Calculated properties

crystal & symmetry & case & functional & remark & result & expt. \\
\hline
rutile GeO2 & P42/mnm & - & PBEsol & - & incompressibility 229 GPa & bulk modulus 257.6 GPa (rutile, ultrasonics) \\
zinc-blende SnGe & - & biaxial ε$_{∥}$ = -1.5%, (001) plane & PBEsol & - & polycrystalline longitudinal elastic wave velocity v$_{l}$ 4.177 km s⁻¹; speed of sound (shear waves, polycrystal) 2.344 km s⁻¹; Debye temperature (elastic) 255.6 K & - \\
GaAl$_{2}$BN$_{4}$ & I-42m, tetragonal & - & revTPSS & - & hole effective mass (harmonic mean over directions) 0.581 m_0 & - \\
NaZnSb & P4/nmm, tetragonal & - & PBEsol & - & out-of-plane (c-axis) ρλ product 398.8 10⁻¹⁶ Ω m² & - \\
cristobalite-type BPO4 & I-4 & at 3 GPa & PBE0@PBE & - & calculated band gap 10.40 eV & - \\
LiRhAl$_{2}$ & Fm-3m, cubic & - & PBEsol & - & incompressibility 129 GPa & - \\
Sn$_{4}$Sb$_{3}$As & Pm-3m, cubic & - & PBEsol & doubtful: the cell and its end members may not have kept one structure & formation energy referenced to the Fm-3m phases of SnAs and SnSb 28.43 meV/atom & - \\
hcp Lu & - & - & PET-MAD-S 1.6 (machine-learned potential) & - & isotropic shear modulus μ (Hill approximation) 20.12 GPa; E$_{Hill}$ 52.07 GPa; elastic stiffness constant C$_{11}$ 69.73 GPa; elastic stiffness constant C$_{12}$ 35.05 GPa; elastic stiffness constant C$_{13}$ 23.58 GPa; elastic stiffness constant C$_{33}$ 75.65 GPa & shear modulus 27.2 GPa (single crystal, Hill average of measured single-crystal constants), Young's modulus 68.6 GPa (hcp, 298 K), C11 88.96 GPa (hcp, single crystal, 147.4 K), C12 32 GPa (single crystal, ultrasonic), C13 28 GPa (single crystal, ultrasonic), C33 82.47 GPa (hcp, single crystal, 147.4 K) \\